Computed values

1. K2AgZnF6 in P4/mmm: r2SCAN meta-GGA (remark: the magnetic order is undecided) largest local moment 0.21 μ_B, spontaneous magnetization 0.00 T, magnitude of the spin polarisation of the Fermi-level density of states 0.0 %, FM stabilisation energy against the most favourable competing order -3 meV per magnetic atom
2. MnNiAs in F-43m, cubic: DFT (PBE) largest local moment 3.50 μ_B, spontaneous magnetization 1.04 T, magnitude of the spin polarisation of the Fermi-level density of states 100 %, FM stabilisation energy against the most favourable competing order 198 meV per magnetic atom
3. Na2TcO3 in C2/m, monoclinic: r2SCAN meta-GGA largest local moment 1.71 μ_B, spontaneous magnetization 0.00 T, FM stabilisation energy against the most favourable competing order -41 meV per magnetic atom
4. ScTiVH7 in Cmcm, orthorhombic: r2SCAN meta-GGA largest local moment 1.30 μ_B, spontaneous magnetization 0.00 T, magnitude of the spin polarisation of the Fermi-level density of states 0.0 %, FM stabilisation energy against the most favourable competing order -12.3 meV per magnetic atom
5. barium manganese arsenide in I4/mmm, tetragonal: r2SCAN+rVV10 largest local moment 3.90 μ_B, spontaneous magnetization 0.00 T, FM stabilisation energy against the most favourable competing order -450.6 meV per magnetic atom; vs lab value: ordered moment = 3.88 μB (tetragonal ThCr2Si2-type, for Mn, 10 K, neutron powder diffraction)
6. CoCl2·2H2O in Immm, orthorhombic: r2SCAN meta-GGA largest local moment 2.46 μ_B, spontaneous magnetization 0.00 T, FM stabilisation energy against the most favourable competing order -95 meV per magnetic atom; vs lab value: CoH4(ClO)2 (C2/m): ordered moment = 3.3 μB (single crystal, for Co, neutron diffraction), saturation moment per atom = 0.3333 μB (in a saturating field, 4 K, magnetization)
7. Mn5(NH3)2Se5 in Imm2, orthorhombic: r2SCAN+rVV10 largest local moment 4.08 μ_B, spontaneous magnetization 0.00 T, FM stabilisation energy against the most favourable competing order -302.7 meV per magnetic atom
8. LaCoSb2 in P4/nmm, tetragonal: DFT (PBE) largest local moment 0.90 μ_B, spontaneous magnetization 0.00 T, magnitude of the spin polarisation of the Fermi-level density of states 0.0 %, FM stabilisation energy against the most favourable competing order -1 meV per magnetic atom